{"formula": "Pt5CuZn4", "sg": "P4/mmm", "xc": "PET-OMat-S (machine-learned potential)", "remark": "without LO-TO splitting", "maximum zone-center phonon frequency (no LO-TO splitting) [1/cm]": 213}
{"formula": "TaNiGa", "sg": "F-43m", "xc": "SevenNet-l3i5 (machine-learned potential)", "remark": "without LO-TO splitting", "maximum zone-center phonon frequency (no LO-TO splitting) [1/cm]": 234}
{"formula": "FeCoNi4", "sg": "C2/m", "xc": "MACE-MPA-0 (machine-learned potential)", "remark": "without LO-TO splitting", "maximum zone-center phonon frequency (no LO-TO splitting) [1/cm]": 248}
{"formula": "Pd4CuIn", "sg": "F-43m", "xc": "MACE-MPA-0 (machine-learned potential)", "remark": "without LO-TO splitting", "maximum zone-center phonon frequency (no LO-TO splitting) [1/cm]": 300}
{"formula": "Mn5Au", "sg": "P-62m", "xc": "GGA-PBEsol", "remark": "without LO-TO splitting", "maximum zone-center phonon frequency (no LO-TO splitting) [1/cm]": 279}
{"formula": "MnFePt3Ni3", "sg": "C2/m", "xc": "SevenNet-0 (machine-learned potential)", "remark": "without LO-TO splitting", "maximum zone-center phonon frequency (no LO-TO splitting) [1/cm]": 221}
{"formula": "CBrN", "sg": "P4/nmm", "case": "pressurized to 1.5 GPa", "lab value": "CBrN (Pmmn) at ambient pressure: highest zone-centre phonon 2190 cm⁻¹ (polycrystal, 78 K, Raman)", "xc": "PET-OMAD-S+D3(BJ) (machine-learned potential)", "remark": "without LO-TO splitting", "maximum zone-center phonon frequency (no LO-TO splitting) [1/cm]": 2211}
{"formula": "TaAg5", "sg": "P4/mmm", "xc": "SevenNet-l3i5 (machine-learned potential)", "remark": "without LO-TO splitting", "maximum zone-center phonon frequency (no LO-TO splitting) [1/cm]": 183}
{"formula": "Y2RuNiGe4", "sg": "Amm2", "xc": "r²SCAN", "remark": "without LO-TO splitting", "maximum zone-center phonon frequency (no LO-TO splitting) [1/cm]": 294}
{"formula": "NaLiGe2Cl6", "sg": "R3", "xc": "GGA-PBEsol", "remark": "without LO-TO splitting", "maximum zone-center phonon frequency (no LO-TO splitting) [1/cm]": 300}
{"formula": "CuNbMo14", "sg": "Cmmm", "xc": "MACE-MPA-0 (machine-learned potential)", "remark": "without LO-TO splitting", "maximum zone-center phonon frequency (no LO-TO splitting) [1/cm]": 236}
{"formula": "Sc2NiCu2", "sg": "I4/mmm", "xc": "MACE-MPA-0 (machine-learned potential)", "remark": "without LO-TO splitting", "maximum zone-center phonon frequency (no LO-TO splitting) [1/cm]": 206}